SnSiO4 (space group I41md), on the lattice of GeSiO4 by LDA => theoretical electronic band gap 4.27 eV
Ga<sub>3</sub>Se<sub>2</sub>S, nanosheet, +3% biaxial strain in its plane by HSE06@PBE => theoretical electronic band gap 2.07 eV
Co<sub>2</sub>CaSrO<sub>5</sub> (space group Pmmm, no. 47), -2.4% biaxial strain in the (001) plane by LDA+U => theoretical electronic band gap 0.00 eV
ordered Al<sub>0.5</sub>Ga<sub>0.5</sub>F<sub>3</sub> (space group R-3, no. 148), +2.25% biaxial strain in the (0001) plane, other dimensions held by HSE06@PBE => theoretical electronic band gap 7.85 eV
MoNaO<sub>3</sub> (space group R-3c, no. 167), +1% biaxial strain in the (0001) plane by PW91 => theoretical electronic band gap 0.00 eV
YScAl2O6 (space group P-3m1) by GW (G0W0 from PBEsol) => theoretical electronic band gap 5.64 eV
ordered Hf<sub>0.75</sub>Zr<sub>0.25</sub>O<sub>2</sub> (space group Amm2, no. 38) by LDA => theoretical electronic band gap 4.27 eV
Cu<sub>3</sub>TiO<sub>4</sub> (space group P2/m, no. 10) by HSE06 => theoretical electronic band gap 1.90 eV [experiment: Cu3TiO4 (phase not stated): optical gap = 2.15 eV (powder, Tauc plot with exponent 1/2, UV-Vis DRS Tauc plot)]
Co<sub>3</sub>RuSi<sub>4</sub> (space group R3, no. 146) by WC => theoretical electronic band gap 0.00 eV
willemite-II Si<sub>3</sub>N<sub>4</sub> by HSE06 => theoretical electronic band gap 5.48 eV [experiment: Si3N4 (amorphous): band gap = 5.0 eV (298 K)]
ordered GeS<sub>0.25</sub>Se<sub>0.75</sub> (space group Pm, no. 6) by HSE06@PBE (remark: doubtful: the step to a band edge, which was taken from another method's bands, may not hold here) => theoretical electronic band gap 1.31 eV [experiment: GeS0.25Se0.75 (alloy, Pnma): band gap = 1.27 eV (nanostructure, diffuse reflectance)]
ordered In<sub>0.5</sub>Ga<sub>0.5</sub>N (space group R3m, no. 160), +1.5% biaxial strain in the (0001) plane by PBEsol => theoretical electronic band gap 0.17 eV [experiment: In0.5Ga0.5N (alloy, wurtzite, P63mc): band gap = 1.75 eV (film, 295 K, optical absorption)]
CuLa<sub>4</sub>LiO<sub>8</sub> (space group Cmmm, no. 65) by r2SCAN => theoretical electronic band gap 1.13 eV
ordered Ge<sub>0.5</sub>Sn<sub>0.5</sub>S<sub>0.5</sub>Te<sub>0.5</sub> (space group P4/mmm, no. 123) by WC => theoretical electronic band gap 0.00 eV
VBaSe<sub>3</sub> (space group P6<sub>3</sub>/mmc, no. 194), spins ferromagnetic by HSE06 => theoretical electronic band gap 0.00 eV
ordered W<sub>0.5</sub>Mo<sub>0.5</sub>SSe, nanosheet by HSE06 => theoretical electronic band gap 1.98 eV